compound, symmetry, system, functional, remark, maximum zone-center phonon frequency (no LO-TO splitting) [1/cm], expt.
GaAs, P63mc, on the lattice of InAs, PBE, without LO-TO splitting, 195, unstrained GaAs (F-43m): highest zone-centre phonon 269 cm⁻¹ (far-infrared ellipsometry)